DFT results

## wurtzite AlN (P63mc)
r2SCAN+D3(BJ)-ATM results
mean atomic volume: 10 A^3/atom
experiment: volume = 10.43 Å³/atom (diffraction)